Simulation summary

Within MACE-MPA-0 (machine-learned potential), LaLuV₂O₈ in I4̄m2 is found to have a volume of 14 Å³/atom. Fe₈Co₄PbGe₃ in P4̄3m was studied in HSE06, where its volume equals 13 Å³/atom. Within MACE-MPA-0 (machine-learned potential), VFeCoGe in P4mm is found to have a volume of 12 Å³/atom. Within rigid-ion Morse (force field), geikielite (MgTiO3) in R-3 (-3% uniaxial strain along [0001]) is found to have a volume of 10 Å³/atom. As measured, unstrained MgTiO3 (R-3) has a volume of 10.26 Å³/atom (diffraction). VPt₅ in P4/mmm was studied in PET-OMat-S (machine-learned potential), where its volume equals 15 Å³/atom. Within r2SCAN, AgBiS in P1 is found to have a volume of 26 Å³/atom. Within PET-OMAD-S (machine-learned potential), NaLiSc₂S₄ in P3m1 (-3% biaxial strain in the (0001) plane) is found to have a volume of 18 Å³/atom. Within r2SCAN+D3(BJ)-ATM, hcp argon is found to have a volume of 37 Å³/atom. YRu₃B₂ in P6/mmm was studied in r2SCAN, where its volume equals 13 Å³/atom. Experimentally, YRu3B2 (P6/mmm) has a volume of 13.13 Å³/atom (diffraction). Within MACE-MPA-0 (machine-learned potential), CaSrTi2O6 in I-42m (at 4 GPa) is found to have a volume of 12 Å³/atom. Within r2SCAN, In4PAs3 in Amm2 is found to have a volume of 28 Å³/atom. La₅As₄Sb in Immm was studied in PBEsol, where its volume equals 30 Å³/atom. Within PBEsol, In₃GaAl₂As₆ in C222 is found to have a volume of 25 Å³/atom. Within r2SCAN, Rb3RhH6 in Fm-3m (at 3 GPa) is found to have a volume of 15 Å³/atom. CrCu₂Pd in Fm3̄m was studied in PBEsol (remark: not the ground state), where its volume equals 13 Å³/atom. Pd₃Pt₃Ge₈ in Pm (Pm order with 75% unlike pairs) was studied in r2SCAN, where its volume equals 18 Å³/atom. HfNb2Pd15Si3 in Cmmm (+1.6% uniaxial strain along [010]) was studied in PBEsol, where its volume equals 15 Å³/atom. Fe5Si7 in I4mm (-3% biaxial strain in the (001) plane) was studied in r2SCAN (remark: doubtful), where its volume equals 12 Å³/atom. Sc₂Ir₂Al in Immm was studied in PBEsol, where its volume equals 17 Å³/atom. Within r2SCAN, CuTiNS in R3̄m (at 8 GPa) is found to have a volume of 12 Å³/atom. Mn3CuPtNi7 in Pmmm was studied in BEEF-vdW, where its volume equals 12 Å³/atom. La₃FeAl₂O₉ in Cmmm (+1.6% uniaxial strain along [010]) was studied in PET-OMat-S (machine-learned potential), where its volume equals 11 Å³/atom. Within AM05, Ni₃AgIn₄ in P4/mmm (P4/mmm order with 33% unlike pairs) is found to have a volume of 16 Å³/atom. Sr₄As₂ClBr in P1̄ (P-1 order) was studied in r2SCAN, where its volume equals 32 Å³/atom. La2W2C3 in C2/m was studied in WC, where its volume equals 17 Å³/atom. Within MACE-MPA-0 (machine-learned potential), MnNiP in P4/nmm is found to have a volume of 12 Å³/atom. BaScCoO₆ in P312 was studied in r2SCAN, where its volume equals 15 Å³/atom. Within MACE-MPA-0 (machine-learned potential), Cd₃Be₂SSe₄ in R3m is found to have a volume of 24 Å³/atom. Ni₅Si in Cmmm (no spin) was studied in r2SCAN, where its volume equals 10 Å³/atom. Within SevenNet-l3i5 (machine-learned potential), Ni2MnTaO6 in R3 is found to have a volume of 11 Å³/atom. K₂ScInO₄ in P6̄m2 (-1% biaxial strain in the (0001) plane) was studied in PET-OMat-S (machine-learned potential), where its volume equals 14 Å³/atom. Within PET-MAD-S 1.6 (machine-learned potential), Sr₂YBiO₂Te₃ in Cm (-2.4% biaxial strain in the (001) plane) is found to have a volume of 27 Å³/atom.